Benchmark for WSe2 (P63/mmc)

Formation energy. In the lab it is -190.2 kJ/mol, or -0.6571 eV/atom (formation enthalpy, 298.15 K, third-law evaluation of vapour pressures at 1173-1423 K, uncertainty 10 kJ/mol, Knudsen effusion). Calculations give -0.637 eV/atom with HSE06+D3 and -0.561 eV/atom with DFT (PBE).

Highest zone-center phonon (calculated without LO-TO splitting). Experiment gives 310 cm⁻¹ (resonant Raman scattering). Calculations give 329 cm⁻¹ with HSE06+D3.

Density. Experiment gives 9.2 g/cm³. Calculations give 7.79 g/cm³ with DFT (PBE) and 10 g/cm³ with HSE06+D3.

Cohesive energy. Measurements give 5.13 eV per atom (heats of formation). Calculations give 5.11 eV/atom with DFT (PBE).

Volume. Measurements give 20.26 Å³/atom (diffraction) and 20.15 Å³/atom (diffraction). Calculations give 18.93 Å³/atom with HSE06+D3 and 24.28 Å³/atom with DFT (PBE).

Static dielectric constant. In the lab it is 9 (along c) and 16 (in the basal plane). Calculations give 12.4 with HSE06+D3.